Computed values

Crystal & Symmetry & Case & Functional & Calculated direct gap Eg,dir [eV] & experimental value \\
\hline
YLuO3 & P3m1 & +3.6% biaxial strain in the (0001) plane & LDA (VWN) & 3.949 & - \\
YLaTa2O8 & C2 & - & HSE06@PBE & 6.066 & - \\
Cu2GaAlO4 & C2/m & - & GW (G0W0@PBE) & 2.721 & - \\
AgLi2CuS2 & P-6m2 & - & r2SCAN meta-GGA & 0.684 & - \\
tetragonal strontium hafnate & - & - & PBE0@PBE & 6.717 & SrHfO3 (Pnma): band gap 6.1 eV (film, spectroscopic ellipsometry) \\
ordered Hg0.5Zn0.5Se & P63mc & - & HSE06 hybrid DFT & 0.455 & - \\
scandium aluminate & R3c & +3% biaxial strain in the (0001) plane & HSEsol & 6.303 & - \\
zincblende zinc sulfide & F-43m & -1.5% biaxial strain in the (001) plane & DFT (PBE) & 2.042 & unstrained ZnS (zincblende, F-43m): band gap 3.7 eV (300 K) \\
Hf8O13 & R-3 & +1.6% biaxial strain in the (10-10) plane, other dimensions held & DFT (PBE) & 0.962 & - \\
strontium iodide & Pnma & +0.75% uniaxial strain along [100] & HSE06@PBE & 4.702 & - \\
Sc3Si6N11 & P4bm & - & GFN1-xTB (tight binding) & 0.193 & - \\
Li2TaNbO6 & C2 & +1.5% uniaxial strain along [010], other dimensions held & HSE06@PBE & 5.850 & - \\
ordered Ga0.5Al0.5N & P3m1 & +4.5% biaxial strain in the (0001) plane & DFT (PBE) & 2.256 & - \\
ZnHg5S6 & Pm & on the lattice of CdHg5S6 & HSE03 & 0.411 & - \\
ordered Mg0.75Zn0.25O & Pm-3m & +2.4% shear strain between [001] and [110] & DFT-LDA & 3.002 & - \\
ordered Cd0.5Zn0.5Te & P3m1 & +2% biaxial strain in the (0001) plane, other dimensions held & HSE06@PBE & 1.357 & - \\